Computed values

At the PBEsol level, rutile-type vanadium(II) fluoride shows a lattice constant a of 4.733 Å, a lattice constant c of 3.249 Å, a density of 4.059 g/cm³, a mean distance to the nearest neighbour of 2.055 Å, a shortest distance from V to its first shell of neighbours of 2.055 Å and a longest distance from V to its first shell of neighbours of 2.075 Å. Experimentally, VF2 (P42/mnm) has a = 4.803, c = 3.235 Å (diffraction) and a density of 3.96 g/cm³ (293 K).
At the PBE level, AlTaO4 (C2/m) (-2.4% biaxial strain in the (001) plane) shows a volume of 11.6 Å³/atom. Experimentally, unstrained AlTaO4 (C2/m) has a volume of 11.73 Å³/atom (diffraction).
At the r²SCAN level, MoV3O8 (C2/m) (-1.5% biaxial strain in the (001) plane) shows a longest distance from V to its first shell of neighbours of 1.961 Å and a strain normal to the (001) plane of 1.737 %.
According to GFN1-xTB (tight binding), Bi2Te2Se (R-3m) (-3% biaxial strain in the (0001) plane) has an energy relative to the unstrained cell of 8.266 meV/atom and a mean in-plane stress, positive in tension of -1.564 GPa.
At the PET-OMAD-S (machine-learned potential) level, CuPt-type In0.5Ga0.5As (-0.5% biaxial strain in the (0001) plane) shows a lowest optical phonon at the zone centre (negative if imaginary) of 41.86 cm⁻¹.
According to LDA, TiNbGa2 (Pmmm) (-2.25% biaxial strain in the (001) plane) has a lattice constant a of 2.725 Å, a lattice constant b of 3.833 Å, a lattice constant c of 5.650 Å, a density of 7.886 g/cm³, a mean distance to the nearest neighbour of 2.724 Å and a longest distance from Ga to its first shell of neighbours of 2.903 Å.
According to r²SCAN, TiTa3Mo4 (Cmm2) (+1% biaxial strain in the (010) plane, other dimensions held) has a mean distance to the nearest neighbour of 2.735 Å, a shortest distance from Mo to its first shell of neighbours of 2.698 Å and a longest distance from Mo to its first shell of neighbours of 3.252 Å.
At the PBEsol level, cristobalite-type BAsO4 (I-4) (+3% biaxial strain in the (001) plane) shows a lattice constant a of 4.658 Å, a lattice constant c of 6.645 Å, a density of 3.449 g/cm³, a mean distance to the nearest neighbour of 1.517 Å, a shortest distance from B to its first shell of neighbours of 1.476 Å and a longest distance from B to its first shell of neighbours of 1.476 Å. Measurements on unstrained BAsO4 (I-4) find a density of 3.64 g/cm³. Measurements on unstrained BAsO4 (tetragonal, I-4) find a = 4.459, c = 6.796 Å.